| formula | space group | case | measured | theory | remark | result |
|---|---|---|---|---|---|---|
| copper metasilicate | Pmma, orthorhombic | Cu-site Pd (Pd_Cu), site fraction 1/6 | undoped CuSiO3 (dehydrated dioptase, R-3): band gap 3.52 eV (powder, 300 K, UV-VIS reflectance) | HSE03 | not the ground state; doubtful | calculated widest gap near the Fermi level 3.439 eV; calculated gap between filled and empty levels 3.439 eV; net spin moment of the cell 1 μB; largest spin moment on one atom 0.759 μB |
| K2TlBr3 | Immm | (100) surface, 9.3 Å film | - | SCAN+rVV10 | - | ionization energy 5.5 eV |
| YAgSn2Se4 | P2/m, monoclinic | neutral antisite Se on the Ag sublattice (Se_Ag), 32 atoms/cell | - | DFT (PBEsol) | - | calculated gap between filled and empty levels 0.000 eV |
| Pb7S2Se2Te3 | P-1, triclinic | - | - | AM05 | doubtful | mean electron mass 0.14 m_e |
| Sr2Pt4Si3 | C2, monoclinic | neutral antisite Si on the Pt sublattice (Si_Pt) (3-fold site), 36 atoms/cell | - | DFT (LDA) | - | density of states within about 0.4 eV of the Fermi level 0.513 states/eV per atom |
| Ru2IrSi3 | P4/mmm, tetragonal | (110)-oriented surface, 8.3 Å thick film | - | hybrid DFT (HSE06) | - | calculated band gap 0.0 eV |
| Cr8Rh | I4/mmm, tetragonal | (101)-oriented surface, 10.8 Å thick film | - | HISS | doubtful: it includes the strain energy of another functional's geometry | surface energy 3.4 J/m2 |
| V2ZnN | P6_3/mmc, hexagonal | (10-10)-oriented surface, 9.9 Å thick film | - | DFT (r2SCAN) | - | work function 4.1 eV |
| Ga3PAsSb | Pm | Cd substituting for Ga (site 6 of 6), 1 in 12 | - | DFT (PBEsol) | - | substitution energy 0.8 eV |
| strontium zinc oxide | Pna2_1, orthorhombic | (010)-oriented surface, 10.8 Å thick film | - | HISS | - | ionization energy 5.4 eV |
| ScIrGa | Pnma | (001) surface, 15.0 Å film | - | r²SCAN+SOC | - | work function 4.5 eV |
| TaNb6C2N5 | P-6m2, hexagonal | - | - | DFT (LDA) | - | density of states within about 0.4 eV of the Fermi level 0.383 states/eV per atom |